Within r²SCAN, Au6Ga2Ge (space group C2/m) is found to have a 5d-projected electron count per Au site in the occupied bands of 9.7, an EF-referenced center of mass of the occupied Au 5d partial DOS of -4.67 eV, a 4s-projected electron count per Ga site in the occupied bands of 1.4, an EF-referenced center of mass of the occupied Ga 4s partial DOS of -6.47 eV, a 4p-projected electron count per Ga site in the occupied bands of 2.2 and an EF-referenced center of mass of the occupied Ga 4p partial DOS of -4.35 eV.
Within r²SCAN, monoclinic Eu₂Mo₃O₁₂ is found to have a V/N of 13.9 A^3/atom. As measured, it has a volume of 13.86 Å³/atom (300 K, diffraction).
GeV₂O₆ (space group P1̄) was studied in r2SCAN+U, where its 2p-projected electron count per O site in the occupied bands equals 4.9 and its occupied O 2p band centre relative to the VBM equals -4.13 eV.
Within r2SCAN+U shifted to the HSE06 gap, La₂MnVO₆ (space group P2₁/c) is found to have a n (λ = 589 nm, E nearly ⊥ ab) of 2.77, a real part of the refractive index at 589 nm with the electric field 5° off the a axis of 3.13 and a n (E ∥ b, λ = 589 nm) of 3.15.
Within r²SCAN, La8MgZn2 (space group C2/m) is found to have a real part of the relative permittivity at 633 nm of -13 and a dielectric loss factor ε″ at 633 nm wavelength of 24.
Within r²SCAN, In3Ga11 (space group Immm) is found to have a worst-axis resistivity scaling figure of merit ρ0 × λ of 14.0 ×10⁻¹⁶ Ω m².
Sc₃Co₂Ge₃ (space group Cmcm) was studied in r²SCAN (remark: metallic, and in good metals electrons carry most of the heat), where its K/G equals 1.58, its longitudinal acoustic velocity equals 5.99 km/s, its transverse sound velocity equals 3.51 km/s, its mean sound velocity vm equals 3.89 km/s, its Debye temperature equals 455 K and its κ_min equals 1.1 W/(m·K).
Within HSE06, LiIn₃As₂Se₂ (space group P4̄m2) is found to have a theoretical band gap Eg of 1.15 eV.
Tl4Y3BiS8 (space group R-3m) was studied in r2SCAN + spin-orbit coupling, where its spin splitting of the valence band equals 0.00 meV, its valence-band linear Rashba/Dresselhaus spin-splitting coefficient equals 0.00 eV Å, its spin splitting of the conduction band equals 0.00 meV and its conduction-band spin-splitting coefficient α equals 0.00 eV Å.
CsCuPdF₅ (space group Imma) was studied in r2SCAN shifted to the HSE06 gap, where its static index of refraction (electronic only) equals 1.67, its high-frequency dielectric constant equals 2.80, its RI at 589 nm equals 1.72, its static electronic birefringence equals 0.082, its Δn(589 nm) equals 0.079 and its direct-transition absorption onset at α = 1 × 10⁴ cm⁻¹ equals 2.70 eV.
YMoF₆ (space group R3̄) was studied in r2SCAN+U, where its maximum sphere-projected spin moment equals 1.76 μ_B.
Within r²SCAN, Sr₂Pd₃AgGe₄ (space group P4̄m2) is found to have a formation energy from the elements of -0.60 eV/atom.
LiBaCuAs₂ (space group I4̄m2) was studied in r²SCAN, where its Bader partial charge averaged over Li sites equals 0.86 e, its Bader partial charge averaged over Ba sites equals 1.29 e, its Bader partial charge averaged over Cu sites equals 0.05 e and its Bader partial charge averaged over As sites equals -1.10 e.
CaNbO₃ (space group P1̄) was studied in r²SCAN, where its ΔE_hull equals 98 meV atom⁻¹, its cohesive energy (E_coh) equals 6.43 eV/atom and its theoretical density equals 4.61 g/cm3.
SrB₂S₄ (space group R3̄) was studied in HSE06, where its theoretical band gap Eg equals 3.94 eV.
Within r²SCAN, EuZn₁₃ (space group Fm3̄c) is found to have a minimum Zn–Zn interatomic distance of 2.52 angstrom and a Eu–Zn nearest-neighbor distance of 3.50 angstrom.